First-principles data

r2SCAN run on Sc2PdAu [P4/mmm] finished: calculated density = 8.761 g/cm^3, average nearest-neighbor distance ⟨dNN⟩ = 2.880 Å, unit-cell parameter a = 3.364 Å, cell length c = 6.588 Å, average nearest-neighbor distance at the 8-coordinate Au site = 2.920 Å
r2SCAN run on WTiNb2C4 [Pmm2] finished: calculated density = 8.705 g/cm^3, average nearest-neighbor distance ⟨dNN⟩ = 2.229 Å, unit-cell parameter a = 2.829 Å, unit cell dimension b = 2.994 Å, cell length c = 10.49 Å, average nearest-neighbor distance at the 6-coordinate Nb site = 2.255 Å
HSE06 run on hexagonal caesium magnesium chloride [P6_3/mmc] finished: calculated density = 2.985 g/cm^3, average nearest-neighbor distance ⟨dNN⟩ = 2.739 Å, unit-cell parameter a = 7.386 Å, cell length c = 6.207 Å, average nearest-neighbor distance at the 2-coordinate Cl site = 2.499 Å; vs expt.: density = 3.07 g/cm³ (hexagonal, CsNiCl3 type, single crystal, directly measured density), a = 7.26, c = 6.18 Å (single crystal, single-crystal X-ray diffraction)
r2SCAN run on CsC8 (caesium graphite) [P6/mmm] finished: calculated density = 2.958 g/cm^3, average nearest-neighbor distance ⟨dNN⟩ = 1.641 Å, unit-cell parameter a = 4.949 Å, cell length c = 6.061 Å, average nearest-neighbor distance at the 12-coordinate Cs site = 3.350 Å
r2SCAN run on YCu3Ge [P4mm] finished: calculated density = 7.191 g/cm^3, average nearest-neighbor distance ⟨dNN⟩ = 2.518 Å, unit-cell parameter a = 4.008 Å, cell length c = 5.063 Å, mean first-shell distance ⟨R⟩ for the Cu site = 2.726 Å
r2SCAN run on AgCu5 [P4/mmm], -0.75% uniaxial strain along [110] finished: calculated density = 9.474 g/cm^3, average nearest-neighbor distance ⟨dNN⟩ = 2.520 Å, longest Cu–neighbour distance in the first coordination sphere = 2.742 Å
r2SCAN run on In2GaAl3P6 [P-4m2] finished: calculated density = 3.545 g/cm^3, average nearest-neighbor distance ⟨dNN⟩ = 2.406 Å, unit-cell parameter a = 3.964 Å, cell length c = 16.87 Å, average nearest-neighbor distance at the 4-coordinate P site = 2.432 Å
r2SCAN run on MoCu [P6_3/mmc] finished: calculated density = 8.795 g/cm^3, average nearest-neighbor distance ⟨dNN⟩ = 2.478 Å, unit-cell parameter a = 3.759 Å, cell length c = 4.922 Å, average nearest-neighbor distance at the 6-coordinate Mo site = 2.495 Å
r2SCAN run on Au2In2PbSb [R3m] finished: calculated density = 10.27 g/cm^3, average nearest-neighbor distance ⟨dNN⟩ = 2.879 Å, unit-cell parameter a = 4.669 Å, cell length c = 24.47 Å, average nearest-neighbor distance at the 4-coordinate Pb site = 3.003 Å
PBEsol run on Ba2Y2Ag2S2TeSe3 [Cm] finished: calculated density = 5.933 g/cm^3, average nearest-neighbor distance ⟨dNN⟩ = 2.703 Å, unit-cell parameter a = 13.99 Å, unit cell dimension b = 4.210 Å, cell length c = 10.42 Å, ∠(a, c) of the conventional cell = 90.14 degrees
r2SCAN run on Y3ZnAl3Si2 [P-62m] finished: calculated density = 4.428 g/cm^3, average nearest-neighbor distance ⟨dNN⟩ = 2.734 Å, unit-cell parameter a = 7.000 Å, cell length c = 4.146 Å, average nearest-neighbor distance at the 9-coordinate Zn site = 2.731 Å
r2SCAN run on CdCu2SiSe4 [I-42m] finished: calculated density = 5.409 g/cm^3, average nearest-neighbor distance ⟨dNN⟩ = 2.378 Å, unit-cell parameter a = 5.735 Å, cell length c = 10.89 Å, average nearest-neighbor distance at the 4-coordinate Cd site = 2.664 Å
r2SCAN run on γ-Si3N4 [Fd-3m], +1.6% uniaxial strain along [001] finished: calculated density = 4.001 g/cm^3, average nearest-neighbor distance ⟨dNN⟩ = 1.805 Å, shortest bond length from Si to its first coordination sphere = 1.778 Å, longest Si–neighbour distance in the first coordination sphere = 1.901 Å, strain averaged over the two transverse directions = -0.403 %; vs expt.: unstrained Si3N4 (γ, Fd-3m): density = 4 g/cm³
r2SCAN run on Mo2Ru4AgAl [R-3m] finished: calculated density = 10.50 g/cm^3, average nearest-neighbor distance ⟨dNN⟩ = 2.586 Å, unit-cell parameter a = 4.336 Å, cell length c = 21.31 Å, average nearest-neighbor distance at the 14-coordinate Ag site = 2.858 Å
r2SCAN run on HfTiO4 (hafnium titanate) [Pmn2_1] finished: calculated density = 6.301 g/cm^3, average nearest-neighbor distance ⟨dNN⟩ = 1.941 Å, unit-cell parameter a = 3.892 Å, unit cell dimension b = 3.918 Å, cell length c = 10.04 Å, mean first-shell distance ⟨R⟩ for the O site = 2.001 Å; vs expt.: HfTiO4 (Pbcn): density = 7.21 g/cm³
r2SCAN run on Ca8Cu3Ag [P422] finished: calculated density = 2.930 g/cm^3, average nearest-neighbor distance ⟨dNN⟩ = 3.131 Å, unit-cell parameter a = 7.342 Å, cell length c = 6.509 Å, average nearest-neighbor distance at the 10-coordinate Cu site = 3.165 Å
r2SCAN run on LaLuAg2Cu2Zn6 [Imm2] finished: calculated density = 8.428 g/cm^3, average nearest-neighbor distance ⟨dNN⟩ = 2.643 Å, unit-cell parameter a = 5.225 Å, unit cell dimension b = 8.611 Å, cell length c = 9.188 Å, mean La–neighbor distance (18 nearest neighbors) = 3.302 Å
PBEsol run on GaInSSe [R3m] finished: calculated density = 5.775 g/cm^3, average nearest-neighbor distance ⟨dNN⟩ = 2.667 Å, unit-cell parameter a = 3.677 Å, cell length c = 21.77 Å, average nearest-neighbor distance at the 6-coordinate Ga site = 2.549 Å
r2SCAN run on Mg2CdS3 [Cc] finished: calculated density = 3.026 g/cm^3, average nearest-neighbor distance ⟨dNN⟩ = 2.463 Å, unit-cell parameter a = 7.016 Å, unit cell dimension b = 12.16 Å, cell length c = 7.021 Å, ∠(a, c) of the conventional cell = 109.5 degrees
r2SCAN run on PbClBr [P4/nmm] finished: calculated density = 5.767 g/cm^3, average nearest-neighbor distance ⟨dNN⟩ = 3.097 Å, unit-cell parameter a = 5.089 Å, cell length c = 7.173 Å, average nearest-neighbor distance at the 8-coordinate Pb site = 3.114 Å
HSE06 run on TlAlS2 [I-4m2] finished: calculated density = 5.282 g/cm^3, average nearest-neighbor distance ⟨dNN⟩ = 2.543 Å, unit-cell parameter a = 3.664 Å, cell length c = 13.84 Å, average nearest-neighbor distance at the 16-coordinate Tl site = 3.565 Å
PBEsol run on TlPbI3 (thallium lead triiodide) [R-3] finished: calculated density = 5.880 g/cm^3, average nearest-neighbor distance ⟨dNN⟩ = 3.239 Å, unit-cell parameter a = 8.213 Å, cell length c = 22.98 Å, average nearest-neighbor distance at the 6-coordinate Pb site = 3.209 Å; vs expt.: TlPbI3 (Cmcm): density = 6.6 g/cm³ (measured density)
r2SCAN run on Ga4Se3S5 [P1] finished: calculated density = 3.880 g/cm^3, average nearest-neighbor distance ⟨dNN⟩ = 2.269 Å, unit-cell parameter a = 6.502 Å, unit cell dimension b = 7.328 Å, cell length c = 7.499 Å, mean Se–neighbor distance (2 nearest neighbors) = 2.340 Å
r2SCAN+rVV10 run on TiZrSeTe3 [P3m1] finished: calculated density = 5.866 g/cm^3, average nearest-neighbor distance ⟨dNN⟩ = 2.784 Å, unit-cell parameter a = 3.785 Å, cell length c = 13.71 Å, average nearest-neighbor distance at the 6-coordinate Zr site = 2.809 Å
r2SCAN run on Sr6AgN [C2/m] finished: calculated density = 3.340 g/cm^3, average nearest-neighbor distance ⟨dNN⟩ = 2.713 Å, unit-cell parameter a = 7.480 Å, unit cell dimension b = 12.50 Å, cell length c = 7.169 Å, ∠(a, c) of the conventional cell = 106.1 degrees
HSE06 run on Al3Ga5P3As4Sb [Pm] finished: calculated density = 4.318 g/cm^3, average nearest-neighbor distance ⟨dNN⟩ = 2.413 Å, unit-cell parameter a = 6.935 Å, unit cell dimension b = 4.003 Å, cell length c = 13.28 Å, ∠(a, c) of the conventional cell = 100.1 degrees
r2SCAN run on Ba2Ir2Zn [Immm] finished: calculated density = 9.621 g/cm^3, average nearest-neighbor distance ⟨dNN⟩ = 2.854 Å, unit-cell parameter a = 4.573 Å, unit cell dimension b = 5.168 Å, cell length c = 10.58 Å, average nearest-neighbor distance at the 2-coordinate Ir site = 2.584 Å
PBEsol run on Mg3ZnSeTe3 [Cm] finished: calculated density = 4.134 g/cm^3, average nearest-neighbor distance ⟨dNN⟩ = 2.621 Å, unit-cell parameter a = 14.61 Å, unit cell dimension b = 4.392 Å, cell length c = 7.617 Å, ∠(a, c) of the conventional cell = 99.64 degrees
r2SCAN run on Ta2Al5Co [Cmmm] (remark: not the ground state) finished: calculated density = 7.520 g/cm^3, average nearest-neighbor distance ⟨dNN⟩ = 2.670 Å, unit-cell parameter a = 5.386 Å, unit cell dimension b = 8.452 Å, cell length c = 5.391 Å, mean Al–neighbor distance (12 nearest neighbors) = 2.796 Å
PBEsol run on SrSiP [P4/nmm] finished: calculated density = 3.325 g/cm^3, average nearest-neighbor distance ⟨dNN⟩ = 2.439 Å, unit-cell parameter a = 4.210 Å, cell length c = 8.264 Å, mean first-shell distance ⟨R⟩ for the Si site = 2.169 Å
r2SCAN run on ZrTiB4 [P6/mmm], superlattice, 1/1 stacking finished: calculated density = 5.373 g/cm^3, average nearest-neighbor distance ⟨dNN⟩ = 2.014 Å, unit-cell parameter a = 3.096 Å, cell length c = 6.790 Å, mean Ti–neighbor distance (12 nearest neighbors) = 2.389 Å, mean Zr–neighbor distance (12 nearest neighbors) = 2.543 Å
r2SCAN run on NiFe2ZnN [P4/mmm] finished: calculated density = 7.670 g/cm^3, average nearest-neighbor distance ⟨dNN⟩ = 2.044 Å, unit-cell parameter a = 3.767 Å, cell length c = 3.810 Å, average nearest-neighbor distance at the 2-coordinate Ni site = 1.905 Å